Computed values

| formula | space group | case | functional | result | experimental value |
|---|---|---|---|---|---|
| CuGeAsSe | Pca21, #29 | - | r2SCAN+rVV10 | net magnetic moment 0.0 μB/atom | - |
| calcium magnesium selenide (Ca3MgSe4) | P4/mmm, #123 | - | HSE06 | theoretical least direct gap 2.95 eV | - |
| calcium zirconium oxide (Ca2Zr3O8) | C2/m, #12 | Al interstitial defect | r2SCAN | voltage for one added Al atom -1.01 V; volume that one added Al atom takes up 14.6 Å³; change of the cell's net moment with one Al atom added 1 μB | - |
| Ag2CdSnTe2Se2 | C2 | - | r2SCAN+rVV10 | theoretical band gap 0.3 eV | - |
| Sc3ZnGa2 | P-3m1 | (10-18) surface | r2SCAN | surface energy 1.4 J/m2 | - |
| spinel Si3N4 | - | - | HSE06 | formation energy -1.0 eV/atom | formation enthalpy -776 kJ/mol (powder, oxide melt drop solution calorimetry) |
| strontium hafnium tin oxide (Sr24Hf5SnO36) | P-3, #147 | (11-21)-oriented surface | r2SCAN | surface energy 1.1 J/m2 | - |
| zirconium tin nitride (Zr3SnN) | Pm-3m, #221 | (110)-oriented surface | r2SCAN | surface energy 1.3 J/m2 | - |
| chalcopyrite MgSiAs2 | - | - | r2SCAN | density 3.59 g/cm³; energy above competing phases -21 meV/atom | - |
| ScAlCO | R-3m, #166 | - | r2SCAN+rVV10 | density-of-states mass of the electrons 1.56 mₑ; density-of-states mass of the holes 1.70 mₑ; electrons' least distance to the next band, among the states near their edge 0.49 eV; electron mass in the lightest direction 0.38 mₑ; electron mass in the heaviest direction 1.59 mₑ; distance from the electrons' edge to the other spin's 0.00 eV | - |
| Rh4Ge3Sb | Pm | - | r2SCAN | net magnetic moment 0.0 μB/atom | - |
| calcium nitride (Ca8N5) | F-43m, #216 | - | r2SCAN+rVV10 | volume 20 Å³/atom | - |
| double perovskite Ca3TeO6 | - | - | HSE06 | theoretical least direct gap 5.83 eV | - |
| YSb3Te6(0001) | R-3m, #166 | - | r2SCAN+rVV10 | surface energy 0.1 J/m2 | - |
| NaBiTe2 | R-3m | (10-14) surface | r2SCAN | ionization energy 5.0 eV | - |
| nickel titanium germanide (Ni2TiGe) | Fm-3m, #225 | - | r2SCAN | density 7.98 g/cm³; energy above competing phases 91 meV/atom; cohesive energy 4.97 eV/atom; states at Fermi level 0.53 per eV per atom | - |
| magnesium aluminum telluride (MgAl2Te4) | R-3m, #166 | - | HSE06 | theoretical band gap 1.4 eV | - |
| CuCd2GaTe4 | I-4 | Na on Cd's site | the study of a defect (r2SCAN, against HSE06's band edges) | defect's formation energy in mid-gap, under the growth that favours it 0.26 eV | - |
| Cd4MnTe5 | I-4 | - | r2SCAN | net magnetic moment 0.0 μB/atom | - |
| Co(C5H3ON4)(N3)·H2O | P21/c, #14 | - | r2SCAN+rVV10 | formation energy 0.0 eV/atom | - |
| Sc2SbO | Pmmn | - | r2SCAN | volume 18 Å³/atom | - |
| intermetallic TmPtGa5(102) | P4/mmm, #123 | - | r2SCAN | surface energy 1.0 J/m2 | - |
| magnesium mercury telluride (Mg2HgTe3) | Cc, #9 | - | r2SCAN | electronic permittivity by r2SCAN 6.60 | - |
| intermetallic Sr2Au3Cd5 | Cmc21, #36 | - | r2SCAN | shear modulus 16 GPa; Young's modulus 44 GPa | - |